Computed values

* Au2CuSn3 (#193): rVV10 (remark: doubtful: it includes the strain energy of another functional's geometry) formation energy from the elements -0.06 eV atom⁻¹
* AlInGa4N6 (#8), under +2.25% shear between [100] and [010]: GFN1-xTB (tight binding) strain-induced change in total energy 1.032 meV per atom, shear stress τ 1.095 GPa
* A-type Y2O3, under biaxial strain of +1% in the (11-20) plane: PBE+SOC computed direct band gap 4.580 eV [experiment: unstrained Y2O3 (Ia-3): band gap = 5.6 eV (approximate)]
* SrIn2As2 (#194), -1.2% uniaxial strain parallel to [11-20]: MACE-MPA-0 (machine-learned potential) (remark: without LO-TO splitting) maximum zone-center phonon frequency (no LO-TO splitting) 186 cm^-1
* ordered LiGa0.5Al0.5O2 (#7), under biaxial strain of +2% in the (001) plane: PBEsol unit cell dimension a 5.054 Å, b-axis length 6.457 Å, c lattice constant 5.261 Å, crystallographic density Dx 3.377 g cm⁻³, average nearest-neighbor distance 1.853 Å, shortest center-to-vertex distance in the O coordination polyhedron 1.775 Å
* B2 NiAl (Pm-3m): PBEsol (remark: without LO-TO splitting) maximum zone-center phonon frequency (no LO-TO splitting) 303 cm^-1
* ordered W0.5Mo0.5S0.25Se1.75 (#156), under biaxial strain of -1.5% in the (0001) plane: PBE0@PBE computed direct band gap 2.741 eV
* NiCo2S4 (#227), under biaxial strain of -3.6% in the (110) plane: PBEsol (remark: doubtful) strain-induced change in total energy 30.59 meV per atom
* full-Heusler MnCo2Si: PBEsol K0 247 GPa
* InB5N6 (#189), 4 GPa: HSE06@PBE computed direct band gap 3.184 eV
* Ba2SrTi3O9 (#35): PET-OMat-S (machine-learned potential) volume 13.1 Å^3/atom
* AsTaBr8 (#10): PET-OMat-S+D3(BJ) (machine-learned potential) G_VRH 9.29 GPa, modulus of elasticity (Hill average) 23.17 GPa, ν_VRH 0.247
* TiNiGeSi (#31): PBE DOS within ~0.2 eV of EF 0.328 states/eV per atom
* TiSSe (#156): PBE+D3(BJ) DOS within ~0.2 eV of EF 0.252 states/eV per atom, ⟨vF⟩ 3.672 10⁵ m/s
* AlSb: TPSS volume 29.9 Å^3/atom [experiment: volume = 28.86 Å³/atom (diffraction)]
* simple cubic Sb: LDA DOS within ~0.2 eV of EF 0.467 states/eV per atom, ⟨vF⟩ 16.13 10⁵ m/s
* WO2, sheet: PET-MAD-S 1.6 (machine-learned potential) (remark: without LO-TO splitting) maximum zone-center phonon frequency (no LO-TO splitting) 699 cm^-1
* TaMo2N3 (#187), -2% uniaxial strain parallel to [0001]: PET-OMat-S (machine-learned potential) strain-induced change in total energy 7.336 meV per atom, σ (uniaxial, tension positive) -11.23 GPa
* ordered Sn0.5Ge0.25Si0.25 (#6), under +2.4% shear between [010] and [100]: SevenNet-0 (machine-learned potential) strain-induced change in total energy 0.779 meV per atom, shear stress τ 0.361 GPa
* MoZrCN (P4/mmm), on the lattice of HfZrCN: r2SCAN elastic stiffness constant C13 90.20 GPa, elastic stiffness constant C33 442.8 GPa, elastic stiffness constant C44 117.0 GPa, ν_VRH 0.221, polycrystalline longitudinal sound velocity 7.307 km/s, transverse wave speed cT in a polycrystalline solid 4.372 km/s
* ordered Sc0.25In0.25Al0.5N (#111): PBEsol volume 12.5 Å^3/atom
* Na2Bi2S3Se (Imm2), -1.6% uniaxial strain along [001]: LDA volume 22.8 Å^3/atom
* GeBiSbS4 (#119): PBEsol volume 23.1 Å^3/atom
* TiTa2Nb2N5 (#160), 4 GPa: PBE unit cell dimension a 3.084 Å, c lattice constant 38.01 Å, crystallographic density Dx 10.59 g cm⁻³, average nearest-neighbor distance 2.170 Å, shortest center-to-vertex distance in the N coordination polyhedron 2.118 Å, longest N bond length in the first coordination shell 2.218 Å